First-principles data

- VPtTe4 (No. 10), -2% biaxial strain in the (001) plane: PBE+D3(BJ) calculated band gap 0.00 eV
- HgCdSTe (R3m), +1.5% biaxial strain in the (10-10) plane, other dimensions held: PBEsol (remark: doubtful: the gap is so narrow that the bands may be crossed or inverted) calculated band gap 0.03 eV
- 3C-silicon carbide (No. 216), +3% biaxial strain in the (001) plane: GW (G0W0 from PBEsol) calculated band gap 1.75 eV [lab value: unstrained SiC (cubic 3C zincblende, F-43m): band gap = 2.4 eV]
- SrCaSn2O6 (No. 225): HSE03 calculated band gap 2.95 eV